PBEsol+DMFT predicts that Rb$_{2}$TiCl$_{5}$ (space group P4/mmm, tetragonal) has a maximum long-time d-shell magnetic moment in the paramagnetic phase of 0.987 μB and a largest instantaneous d-electron local moment of 1.399 μB.
mBEEF gives a sheet of PbZnSe2 (two layers, turned 180°, Se over Se) a density of states within about 0.2 eV of the Fermi energy of 0.381 states/eV per atom.
r²SCAN gives O1-NiO2 (space group P-3m1) (remark: doubtful: it includes the strain energy of another functional's geometry) an E$_{form}$ of -0.88 eV atom⁻¹.
HSE06+D3 gives an atomically thin sheet of Po$_{3}$Bi$_{2}$ (two layers, parallel, Po over Po) an ionization potential of 4.88 eV.
SevenNet-l3i5 (machine-learned potential) predicts that Ba2RuNbO6 (space group Fm-3m) has an E$_{form}$ of -2.34 eV atom⁻¹.
HSE06 gives Cs$_{2}$BiSbTe$_{4}$ (space group Pm, monoclinic) (1 + 1 superlattice) an E$_{form}$ of -0.62 eV atom⁻¹.
LDA predicts that an atomically thin sheet of HfSSe (two layers, turned 180°, Se over S) has an interlayer binding energy E$_{b}$ of the two sheets of 0.102 J/m².
PET-MAD-S 1.6 (machine-learned potential) predicts that ordered TaAs$_{0.5}$P$_{0.5}$ (space group Cm, monoclinic) has an average volume per atom of 16.5 Å3/atom.
PBEsol gives ScIr$_{3}$B$_{2}$ (space group P6/mmm, hexagonal) a computed electronic band gap of 0.00 eV.
rVV10 predicts that ZrSnS$_{2}$Te$_{2}$ (space group Cm, monoclinic) has a density of states within about 0.4 eV of the Fermi energy of 0.355 states/eV per atom.
LDA predicts that an atomically thin sheet of Ni$_{3}$GeTe$_{2}$ (remark: doubtful: it includes the strain energy of another functional's geometry) has an E$_{form}$ of -0.25 eV atom⁻¹.
mBEEF gives an atomically thin sheet of BSe (two layers, parallel, Se over B) a computed direct band gap of 3.529 eV.
mBEEF gives VMoNi$_{4}$ (space group Pmmn, orthorhombic) (2 + 2 superlattice) an average volume per atom of 11.4 Å3/atom.
r²SCAN gives V$_{2}$FeRu (space group P4/mmm, tetragonal) (1 + 1 superlattice) a computed electronic band gap of 0.00 eV.
r²SCAN predicts that ordered Zn$_{0.5}$Hg$_{0.5}$AsP (space group C2, monoclinic) (1 + 1 superlattice) has an E$_{form}$ of -0.05 eV atom⁻¹.
PBEsol gives HfFeZn$_{4}$ (space group F-43m, cubic) an isotropic Poisson ratio (VRH) of 0.270, a polycrystalline longitudinal sound velocity of 5.042 km/s, a transverse sound velocity v$_{t}$ of the polycrystalline aggregate of 2.832 km/s and a Debye temperature Θ$_{D}$ from the average sound velocity of 391.9 K.
LDA predicts that ordered Hg$_{0.5}$Cd$_{0.5}$S$_{0.5}$Te$_{0.5}$ (space group R3m, rhombohedral) has an average volume per atom of 28.9 Å3/atom.
PBEsol predicts that A15 Ta$_{3}$Ge (space group Pm-3n, cubic) has an average volume per atom of 16.8 Å3/atom.
WC predicts that SrFeO$_{2}$ (space group Cmcm, orthorhombic) has a magnetic moment per atom of 0.82 Bohr magnetons per atom.
MS-PBEl predicts that TaWAs$_{2}$ (space group P2$_{1}$/c, monoclinic) (2 + 2 superlattice) has a density of states within about 0.4 eV of the Fermi energy of 0.454 states/eV per atom.
rVV10 predicts that CoNi$_{3}$Se$_{2}$S$_{2}$ (space group P-42m, tetragonal) (2 + 2 superlattice) has an E$_{form}$ of -0.33 eV atom⁻¹.
EAM (force field) predicts that Ti$_{2}$Pt (space group I4/mmm, tetragonal) has a B$_{0}$ of 148 GPa.
mBEEF predicts that NbSeS (space group R3m, rhombohedral) (1 + 1 superlattice) has a density of states within about 0.4 eV of the Fermi energy of 0.533 states/eV per atom.
PBEsol predicts that AlGaSSe$_{2}$ (space group Pmm2, orthorhombic) (2 + 2 superlattice) has a computed electronic band gap of 2.04 eV.
PET-OMat-S (machine-learned potential) gives A15 Nb3Ge (space group Pm-3n) an average volume per atom of 17.3 Å3/atom. Measurements on it find a volume of 17.25 Å³/atom (diffraction).
MACE-MPA-0 (machine-learned potential) gives CuNiZn2Ge (space group P2/m) (1 + 1 superlattice) an isotropic shear modulus μ (Hill approximation) of 42.17 GPa, a VRH Young's modulus of 111.4 GPa, an isotropic Poisson ratio (VRH) of 0.320, a polycrystalline longitudinal sound velocity of 4.630 km/s, a transverse sound velocity v$_{t}$ of the polycrystalline aggregate of 2.381 km/s and a Debye temperature Θ$_{D}$ from the average sound velocity of 325.3 K.
r²SCAN predicts that ordered Ga$_{2}$Se$_{2}$Te$_{0.5}$S$_{0.5}$ (space group Imm2, orthorhombic) (1 + 1 superlattice) has a crystal density of 4.412 g/cm³, an average nearest-neighbour interatomic distance of 2.381 Å, a lattice constant a of 7.031 Å, a unit cell dimension b of 7.317 Å, a lattice constant c of 11.04 Å and a mean Te–neighbor distance (2 nearest neighbors) of 2.561 Å.
PBEsol gives CaGeN (space group P4/nmm, tetragonal) a B$_{0}$ of 89 GPa.
r²SCAN gives ScTiGa (space group P4/nmm, tetragonal) an E$_{form}$ of -0.52 eV atom⁻¹.
PET-OMat-S+D3(BJ) (machine-learned potential) predicts that SrZrN$_{2}$ (space group R-3m, rhombohedral) has an average volume per atom of 14.4 Å3/atom.
PET-OMAD-S (machine-learned potential) gives Cu$_{6}$TiIn (space group P2$_{1}$/m, monoclinic) (2 + 2 superlattice) an average volume per atom of 13.0 Å3/atom.
N12-SX predicts that Sr$_{2}$MnZnO$_{2}$S$_{2}$ (space group P3m1, trigonal) has a computed electronic band gap of 2.41 eV.